DFT results

Calculations on In3Bi3Se7S (R3m, rhombohedral) (+2.25% biaxial strain in the (11-20) plane) with r²SCAN yield a lattice constant c of 20.89 Å, a density of 6.035 g/cm³, a mean distance to the nearest neighbour of 2.745 Å, a shortest distance from Se to its first shell of neighbours of 2.689 Å and a longest distance from Se to its first shell of neighbours of 3.025 Å.
In the lab, C4H8N2O4 (C2/m) shows a = 8.205, b = 10.506, c = 4.146 Å (X-ray diffraction, on the paper's own axes). Calculations on C4H8N2O4 (C2/m, monoclinic) (at 2 GPa) with HSE06+D3 (remark: doubtful: two programs disagree under rVV10) yield a lattice constant c of 3.942 Å.
With PBEsol, we obtain for SrFe2Se6 (P-31m, trigonal) (remark: doubtful) a lattice constant c of 5.543 Å.
With HSE06+D3, we obtain for GaYN2 (P-3m1) (remark: doubtful: two programs disagree under rev-vdW-DF2) a lattice constant c of 8.813 Å.
With PBEsol, we obtain for RuNiCuAl (P4mm, tetragonal) (remark: doubtful) a lattice constant c of 6.534 Å.
With r²SCAN, we obtain for KPdF6 (R-3m) (-2.4% uniaxial strain along [1-100]) a lattice constant c of 7.214 Å, a density of 3.818 g/cm³, a mean distance to the nearest neighbour of 1.981 Å, a shortest distance from K to its first shell of neighbours of 2.670 Å, a longest distance from K to its first shell of neighbours of 2.916 Å and a mean transverse strain of 0.667 %.
With r²SCAN, we obtain for Si5CSn4 (R3m) (+0.5% biaxial strain in the (11-20) plane) a lattice constant c of 50.11 Å, a density of 4.403 g/cm³, a mean distance to the nearest neighbour of 2.411 Å, a shortest distance from Sn to its first shell of neighbours of 2.216 Å, a longest distance from Sn to its first shell of neighbours of 2.617 Å and a strain normal to the (11-20) plane of -0.291 %.
Calculations on ordered NiGe0.5Si0.5 (P4/nmm, tetragonal) (+1.5% biaxial strain in the (001) plane) with PBEsol yield a lattice constant c of 9.440 Å, a density of 7.356 g/cm³, a mean distance to the nearest neighbour of 2.305 Å, a shortest distance from Ge to its first shell of neighbours of 2.369 Å, a longest distance from Ge to its first shell of neighbours of 2.786 Å and a strain normal to the (001) plane of -1.000 %.
Calculations on SiSe2 (P-3m1, trigonal) with r2SCAN+D3(BJ) (remark: doubtful: two programs disagree under rev-vdW-DF2) yield a lattice constant c of 6.155 Å.
In the lab, C8H28F6N2O4V2 (P-1) shows a = 7.012, b = 8.119, c = 9.047 Å (single crystal, single-crystal X-ray diffraction, on the paper's own axes). Calculations on C8H28F6N2O4V2 (P-1, triclinic) (at 1 GPa) with r2SCAN+D3(BJ) (remark: doubtful: two programs disagree under rVV10) yield a lattice constant c of 8.716 Å.
Calculations on CsNa2SbSe4 (I-42m, tetragonal) (+0.8% uniaxial strain along [100]) with HSE06 yield a lattice constant c of 9.276 Å, a density of 3.716 g/cm³, a mean distance to the nearest neighbour of 2.747 Å, a shortest distance from Se to its first shell of neighbours of 2.478 Å, a longest distance from Se to its first shell of neighbours of 2.478 Å and a mean transverse strain of -0.273 %.
Experimentally, unstrained Ta2VO6 (trirutile, P42/mnm) has a = 4.758, c = 9.159 Å. Calculations on Ta2VO6 (P4_2/mnm, tetragonal) (+1% biaxial strain in the (100) plane) with r²SCAN (remark: not the ground state) yield a lattice constant c of 9.217 Å, a density of 8.048 g/cm³, a mean distance to the nearest neighbour of 2.004 Å, a shortest distance from O to its first shell of neighbours of 1.985 Å, a longest distance from O to its first shell of neighbours of 2.123 Å and a strain normal to the (100) plane of -1.244 %.
Experiment gives unstrained Ti2Ag (MoSi2 type (C11b), I4/mmm) c = 11.82 Å. With r²SCAN, we obtain for Ti2Ag (I4/mmm) (+0.75% uniaxial strain along [100]) a lattice constant c of 11.76 Å, a density of 6.581 g/cm³, a mean distance to the nearest neighbour of 2.829 Å, a shortest distance from Ag to its first shell of neighbours of 2.903 Å, a longest distance from Ag to its first shell of neighbours of 2.964 Å and a mean transverse strain of -0.248 %.
In experiments on unstrained RuAl2 (Fddd), the density is 6.206 g/cm³ (X-ray). With r²SCAN, we obtain for RuAl2 (I4/mmm, tetragonal) (+0.75% biaxial strain in the (100) plane) a lattice constant c of 8.502 Å, a density of 6.201 g/cm³, a mean distance to the nearest neighbour of 2.589 Å, a shortest distance from Ru to its first shell of neighbours of 2.589 Å, a longest distance from Ru to its first shell of neighbours of 3.145 Å and a strain normal to the (100) plane of -0.508 %.
Calculations on V6Ga2C (I4/mmm, tetragonal) (+0.75% biaxial strain in the (100) plane) with r²SCAN yield a lattice constant c of 6.994 Å, a density of 6.625 g/cm³, a mean distance to the nearest neighbour of 2.155 Å, a shortest distance from C to its first shell of neighbours of 1.976 Å and a longest distance from C to its first shell of neighbours of 2.034 Å.
With r²SCAN, we obtain for GaAl4N2P3 (R3m, rhombohedral) (+1.6% biaxial strain in the (10-10) plane) a lattice constant c of 44.88 Å, a density of 2.978 g/cm³, a mean distance to the nearest neighbour of 2.109 Å, a shortest distance from N to its first shell of neighbours of 1.880 Å, a longest distance from N to its first shell of neighbours of 2.167 Å and a strain normal to the (10-10) plane of -1.130 %.